{"compound": "RbGaBiH", "space_group": "P3m1", "method": "HSE06", "volume per atom [Å^3/atom]": 28.1}
{"compound": "C5H6N4O", "space_group": "P21", "method": "r2SCAN+D3(BJ)-ATM", "volume per atom [Å^3/atom]": 8.8, "observed": "volume 9.37 Å³/atom (295 K, diffraction)"}
{"compound": "TaMo2S3Se3", "space_group": "Cm", "method": "rev-vdW-DF2", "volume per atom [Å^3/atom]": 19.5}
{"compound": "rock-salt CdO", "system": "(110) in-plane biaxial strain of +1%", "method": "PET-MAD-S 1.6 (machine-learned potential)", "volume per atom [Å^3/atom]": 13.1, "observed": "unstrained CdO (Fm-3m): volume 12.95 Å³/atom (diffraction)"}
{"compound": "UAl2", "space_group": "Fd-3m", "method": "r2SCAN", "remark": "doubtful", "volume per atom [Å^3/atom]": 19.1}
{"compound": "NbVB2", "space_group": "P-1", "method": "r2SCAN", "volume per atom [Å^3/atom]": 10.3}
{"compound": "Ca2Cr2O5", "space_group": "P4/mmm", "method": "PBEsol", "remark": "not the ground state", "volume per atom [Å^3/atom]": 11.4}
{"compound": "HfVSb", "space_group": "I4/mmm", "method": "HSE06", "volume per atom [Å^3/atom]": 19.0}